Calculated properties

| Crystal | Symmetry | Case | Theory | Remark | Result | experiment |
|---|---|---|---|---|---|---|
| Sr2H3I | P-3m1, no. 164 | uniaxial [1-100] strain of -1% | DFT (r2SCAN) | doubtful | electron effective mass m* 0.57 m0 | - |
| HgCd7S6Te2 | P3m1, no. 156 | - | optB88-vdW | - | ΔEf -0.61 eV atom⁻¹ | - |
| Co2Ag3 | R-3m, no. 166 | - | DFT (PBE) | - | density of states N(E) averaged over approximately EF ± 0.2 eV 0.914 states/eV per atom; spin polarization near the Fermi level -68.72 %; largest on-site spin moment 1.831 μ_B | - |
| cryolite-type Na3YF6 | - | - | DFT (r2SCAN) | - | mean Y-site bond distance (CN = 6) 2.172 Å | - |
| SbGaNAs | R3m, no. 160 | - | PBE+D3(BJ) | - | lattice parameter along the a axis 3.310 Å; c 24.43 Å; density 6.026 g/cm³; average nearest-neighbour interatomic distance 2.306 Å | - |
| θ-Ni2Si | - | - | DFT (PBE) | - | density of states N(E) averaged over approximately EF ± 0.2 eV 0.577 states/eV per atom | - |
| In | Im-3m | - | DFT (PBEsol) | - | average volume per atom 25.9 Å³/atom | In (I4/mmm): volume = 26.14 Å³/atom (diffraction) |
| NbWTe4 | P-6m2, no. 187 | uniaxial [11-20] strain of -2% | rev-vdW-DF2 | - | c 13.99 Å; density 8.449 g/cm³; average nearest-neighbour interatomic distance 2.763 Å; distance from niobium to the closest atom in its first coordination shell 2.787 Å; maximum distance from Nb to its first-shell neighbors 2.800 Å; mean lateral strain ε_lat 0.621 % | - |
| cubic perovskite KNiF3 | Pm-3m | - | DFT (PBE) | not the ground state; without LO-TO splitting | top zone-centre optical mode 371 1/cm | highest zone-centre phonon = 446 cm⁻¹ (cubic perovskite, infrared-active stretching mode, infrared spectroscopy) |
| B1 GaN | - | - | GFN1-xTB (tight binding) | - | average volume per atom 11.0 Å³/atom | GaN (P63mc): volume = 11.52 Å³/atom (diffraction) |
| ordered Ga0.75Al0.25N | P-43m, no. 215 | - | PET-MAD-S 1.6+D3(BJ) (machine-learned potential) | - | average volume per atom 11.0 Å³/atom | - |
| MgPb | Pmma, no. 51 | +3% (001) biaxial strain | DFT (PBEsol) | - | average volume per atom 25.8 Å³/atom | - |
| Y2InGaO6 | P-6m2, no. 187 | uniaxial [1-100] strain of +2% | WC | - | electron effective mass m* 0.37 m0 | - |
| HfS2 | Fd-3m, no. 227 | - | DFT (r2SCAN) | - | average volume per atom 23.0 Å³/atom | - |
| CdCu2O3 | P3m1, no. 156 | - | DFT (PBE) | - | total magnetic moment per atom 0.20 μB/atom | - |
| In6N5P | P3m1 | -0.8% biaxial strain in the (0001) plane | DFT (r2SCAN) | - | average volume per atom 16.9 Å³/atom | - |